Simulation summary

## Cd1 Tl2 Y1 (Fm-3m)
r²SCAN results
total magnetic moment per atom: 0.0 μ_B/atom

## ordered Ga<sub>0.5</sub>Al<sub>0.5</sub>N (Pmn2<sub>1</sub>)
r²SCAN results
r2SCAN high-frequency relative permittivity: 4.79
experimental value: Ga0.5Al0.5N (alloy, P63mc): electronic permittivity = 4.4 (film, in the basal plane, infrared ellipsometry)